DFT results

gallium(II) selenide, free-standing 2D crystal, -0.5% uniaxial strain along a shortest lattice vector by DFT-PBE → softest optical mode frequency at q = 0 (negative if unstable) 54.52 1/cm
titania-II [#60], +0.5% uniaxial strain along [001] by vdW-DF-C09 → softest optical mode frequency at q = 0 (negative if unstable) 151.9 1/cm
Ta<sub>3</sub>VO<sub>10</sub> [#38] by PET-MAD-S 1.6 (machine-learned potential) → softest optical mode frequency at q = 0 (negative if unstable) -101.8 1/cm
IrAgCu4 [Pm] by SevenNet-l3i5 (machine-learned potential) → softest optical mode frequency at q = 0 (negative if unstable) 45.72 1/cm
InCuGa<sub>2</sub>O<sub>4</sub> [#187] by MACE-MPA-0 (machine-learned potential) → softest optical mode frequency at q = 0 (negative if unstable) 42.20 1/cm
InLiO [#123], at 2.5 GPa by PET-MAD-S 1.6 (machine-learned potential) → softest optical mode frequency at q = 0 (negative if unstable) 145.5 1/cm
berlinite-type gallium orthophosphate by DFT (LDA) → softest optical mode frequency at q = 0 (negative if unstable) 48.95 1/cm, direction-averaged optical dielectric constant 2.781, directionally averaged long-wavelength refractive index 1.668, n<sub>e</sub> − n<sub>o</sub> 0.020 [lab value: electronic permittivity 2.57 (optical), refractive index 1.603 (quartz type, at 589 nm)]
HgSiCSe, sheet, +3% biaxial strain in its plane by DFT-PBE → softest optical mode frequency at q = 0 (negative if unstable) -27.03 1/cm
Co2OS [P-6m2], at 2.5 GPa by BLYP → softest optical mode frequency at q = 0 (negative if unstable) 131.0 1/cm
Si<sub>2</sub>CGe [#156], -3.6% uniaxial strain along [0001], other dimensions held by PET-OMat-S (machine-learned potential) → softest optical mode frequency at q = 0 (negative if unstable) 119.7 1/cm
zinc-blende gallium(III) phosphide, -2% uniaxial strain along [110] by DFT-PBEsol → softest optical mode frequency at q = 0 (negative if unstable) 357.6 1/cm
InFeO<sub>3</sub> [#221] by SevenNet-0 (machine-learned potential) → softest optical mode frequency at q = 0 (negative if unstable) -214.2 1/cm
CoPtNiAl [#47] by EAM (force field) → softest optical mode frequency at q = 0 (negative if unstable) 130.7 1/cm
SiGe2N4 [I-42d], -1% biaxial strain in the (001) plane by DFT-PBEsol → softest optical mode frequency at q = 0 (negative if unstable) 166.4 1/cm, direction-averaged optical dielectric constant 5.324, directionally averaged long-wavelength refractive index 2.308, n<sub>e</sub> − n<sub>o</sub> 0.012
InBSb2 [R3m] by SevenNet-l3i5 (machine-learned potential) → softest optical mode frequency at q = 0 (negative if unstable) 49.23 1/cm
LaPd2Si3 [P6/mmm] by DFT-PBEsol → softest optical mode frequency at q = 0 (negative if unstable) 41.91 1/cm